Simulation summary

With DFT-r2SCAN, we obtain for YOs2Ge2 (#139) (remark: without LO-TO splitting) a highest zone-center phonon of 272 cm-1.
Calculations on Ca2Ni3As (#166) with DFT-r2SCAN yield a density of states within about 0.2 eV of the Fermi level of 0.540 states/eV per atom.
With TM, we obtain for ordered Cd0.25Hg0.75S (#215) a volume of 26 Å³/atom.
Calculations on Sr3Sc2O6 (I4/mmm) with MACE-MPA-0 (machine-learned potential) yield a lowest optical phonon at the zone centre (negative if imaginary) of 54.38 cm⁻¹.
With SOGGA11, we obtain for ordered FePd6Zn0.5Hg0.5 (#139) (alternating spin-up and spin-down (101) planes) a computed band gap of 0.0 eV.
With DFT-r2SCAN, we obtain for ZrAlNi6 (#123) a density of states within about 0.2 eV of the Fermi level of 0.789 states/eV per atom, a shear modulus (Hill average) of 82.65 GPa, a Young's modulus (Hill average) of 217.1 GPa, an elastic constant C11 of 330.4 GPa, an elastic constant C12 of 91.28 GPa and an elastic constant C13 of 158.9 GPa.
With PBE0, we obtain for beta-Li3TaO4 (C2/c) (at 10 GPa) a computed smallest direct gap of 6.877 eV. When Li3TaO4 (C2/c) at ambient pressure is measured, the smallest direct gap is 4.85 eV (diffuse reflectance).
Calculations on WTiSi2C4 (#156) (P3m1 ordered phase, 40% dissimilar pairs) with MS-B86bl (remark: doubtful: it includes the strain energy of another functional's geometry) yield an energy relative to the P3m1 order with 20% unlike pairs of 65.76 meV/atom.
With DFT-r2SCAN, we obtain for CoPd4Ni2Cu (#99) (+2% (001) biaxial strain) (remark: doubtful: the k-mesh, or the interpolation on it, may be too coarse) a magnetic moment of 0.6 μB/atom.
Calculations on CsRbPdH4 (I-4m2) with DFT-HSE06 yield a computed smallest direct gap of 3.769 eV.
Calculations on ordered Cd0.2Mg0.8Se0.2Te0.8 (#44) with r2SCAN+rVV10 yield a hole mass (harmonic mean over directions) of 0.476 m_e.
Calculations on Li2CdSn (F-43m) with DFT-HSE06 yield a volume of 19 Å³/atom.
Calculations on BaPb2Te3 (P-3m1) (+1% biaxial strain in the (0001) plane) with MACE-MPA-0 (machine-learned potential) yield an energy relative to the unstrained cell of 1.192 meV/atom and a mean in-plane stress, positive in tension of 0.495 GPa.
Calculations on CaAg6Sb2 (P4/mmm) with r2SCAN+SOC yield a computed band gap of 0.0 eV.
Calculations on ScVTa2O8 (P2) (-1.5% biaxial strain in the (001) plane) with DFT-r2SCAN yield a largest spin moment on one atom of 1.823 μB, an energy relative to the unstrained cell of 6.100 meV/atom and a mean in-plane stress, positive in tension of -5.457 GPa.
With SevenNet-l3i5 (machine-learned potential), we obtain for B27-titanium monoboride (+3% [100] uniaxial strain) an energy relative to the unstrained cell of 7.983 meV/atom and a uniaxial stress, positive in tension of 7.940 GPa.